Calculated properties

Task: estimate the DFT (PBE) result for monoclinic ordered Ga₀.₈Al₀.₂As (Cm).
Answer: calculated lowest direct band-gap energy E_dir 0.453 eV
In the lab, Ga0.8Al0.2As (alloy, F-43m) shows a band gap of 1.7 eV (film, host layers of quantum well solar cell).

Task: estimate the r²SCAN+D3(BJ)-ATM result for hexagonal ordered Ta₀.₅Nb₀.₅N (P6̄m2) ((112̄0) in-plane biaxial strain of +3%).
Answer: volume 11.0 Å³/atom

Q: What does LAK give for Mg7V (I4/mmm) (-1.2% biaxial strain in the (110) plane)?
A: The calculated band gap is 0.00 eV.

Task: estimate the DFT (PBE) result for Sn2SSe (R-3m) (-1.5% biaxial strain in the (11-20) plane).
Answer: strain-induced change in total energy 4.044 meV/atom and mean in-plane normal stress in the tension-positive convention -1.496 GPa

Q: What does DFT (PBE) give for tetragonal W₂SeO₉ (P4/mmm) (under 3 GPa)?
A: The lattice parameter a is 3.790 Å, the unit cell dimension c is 11.26 Å, the D_calc is 6.062 g/cm³, the nearest-neighbor distance averaged over all atoms is 1.879 Å, the shortest W nearest-neighbour distance is 1.892 Å and the distance from tungsten to the furthest atom in its first coordination sphere is 1.911 Å.

Task: estimate the HSE06 hybrid DFT result for monoclinic ordered W₀.₅Mo₀.₅Si₂ (P2) ((001) in-plane biaxial strain of -2.4%).
Answer: calculated lowest direct band-gap energy E_dir 0.991 eV

Task: estimate the vdW-DF-cx result for cubic KSrHfBiO₆ (F4̄3m) ((111) in-plane biaxial strain of -0.75%).
Answer: calculated lowest direct band-gap energy E_dir 1.145 eV

Q: What does DFT (PBEsol) give for α-lithium metagallate (+1.2% strain applied along the [112̄0] axis)?
A: The unit cell dimension c is 14.41 Å, the D_calc is 5.061 g/cm³, the nearest-neighbor distance averaged over all atoms is 2.027 Å, the shortest O nearest-neighbour distance is 1.995 Å, the distance from oxygen to the furthest atom in its first coordination sphere is 2.154 Å and the ⟨ε_⊥⟩ is -0.266 %.
Measurements on unstrained LiGaO2 (R-3m) find a = 2.911, c = 14.466 Å (powder). Measurements on unstrained LiGaO2 (orthorhombic, class 2mm, Pna21) find a density of 4.19 g/cm³.

Task: estimate the GFN1-xTB (tight binding) result for MoRu9 (P-6m2) (-1.5% biaxial strain in the (0001) plane, other dimensions held).
Answer: strain-induced change in total energy 9.622 meV/atom and mean in-plane normal stress in the tension-positive convention -7.885 GPa

Q: What does AM05+U give for rhombohedral Li₂ZrMoO₆ (R3)?
A: The calculated lowest direct band-gap energy E_dir is 2.950 eV.

Q: What does DFT-LDA give for cubic CsCaH₃ (caesium calcium hydride) (Pm3̄m)?
A: The lowest q = 0 optical phonon frequency ν_opt (minus sign if imaginary) is 117.4 cm⁻¹, the orientationally averaged electronic relative permittivity ε_r,∞ is 3.839, the direction-averaged n(0) is 1.959 and the birefringence (n_e − n_o) is 0.000.

Task: estimate the DFT (PBE) result for alpha-MnTe (P63/mmc) (+1% uniaxial strain along [1-100], other dimensions held).
Answer: nearest-neighbor distance averaged over all atoms 2.858 Å, shortest Te nearest-neighbour distance 2.858 Å and distance from tellurium to the furthest atom in its first coordination sphere 2.869 Å

Task: estimate the r2SCAN meta-GGA result for orthorhombic TiVGe₂Si₂ (F222).
Answer: lattice parameter a 4.785 Å, length of lattice vector b 8.294 Å, unit cell dimension c 8.548 Å, D_calc 5.878 g/cm³ and nearest-neighbor distance averaged over all atoms 2.536 Å

Q: What does DFT-LDA give for tetragonal Zr₄IrCu₃ (P4/mmm)?
A: The calculated band gap is 0.00 eV.

Task: estimate the MACE-MPA-0+D3(BJ) (machine-learned potential) result for LiSbSe2 (Cm).
Answer: bulk modulus B 39 GPa

Task: estimate the DFT-LDA result for trigonal Ga₆Al₂TeSe₇ (P3m1) (+1% biaxial strain parallel to (101̄0), zero out-of-plane strain).
Answer: directional harmonic mean hole mass ⟨1/m_h*⟩⁻¹ 0.262 m₀

Task: estimate the MACE-MPA-0 (machine-learned potential) result for GeBiSbTe4 (R3m).
Answer: C44 6.91 GPa

Q: What does MACE-MPA-0 (machine-learned potential) give for hexagonal Ni (nickel) (P6₃/mmc) (remark: without LO-TO splitting)?
A: The highest optical phonon frequency at Γ is 282 cm⁻¹.

Task: estimate the DFT (PBEsol) result for tetragonal NaZnP (P4/nmm) (+3% uniaxial deformation along [001], cell otherwise fixed).
Answer: nearest-neighbor distance averaged over all atoms 2.660 Å, shortest P nearest-neighbour distance 2.483 Å and distance from phosphorus to the furthest atom in its first coordination sphere 2.483 Å

Task: estimate the rev-vdW-DF2 result for rhombohedral ordered Ge₀.₅Sn₁.₅C₃ (R3m).
Answer: formation energy 0.98 eV per atom

Q: What does DFT (PBE) give for orthorhombic Mg₄S₂SeTe (Imma) (ordering with Imma symmetry, 62% of pairs unlike)?
A: The directional harmonic mean hole mass ⟨1/m_h*⟩⁻¹ is 0.328 m₀.

Task: estimate the r2SCAN meta-GGA result for trigonal Ga₆PAs₅ (P3m1).
Answer: directional harmonic mean hole mass ⟨1/m_h*⟩⁻¹ 0.141 m₀

Q: What does DFT (PBEsol) give for tetragonal ZrWTe₈ (P422)?
A: The D_calc is 7.455 g/cm³, the nearest-neighbor distance averaged over all atoms is 2.840 Å, the lattice parameter a is 6.481 Å, the unit cell dimension c is 6.873 Å and the ⟨d⟩ from the Zr site to its 8 NNs is 2.944 Å.

Q: What does PBE+D3(BJ) give for fluorite-type strontium dichloride?
A: The orientationally averaged electronic relative permittivity ε_r,∞ is 2.877, the direction-averaged n(0) is 1.696 and the birefringence (n_e − n_o) is 0.000.
When it is measured, the electronic permittivity is 2.7 (fluorite, 80 K) and the refractive index is 1.65 (at 589 nm).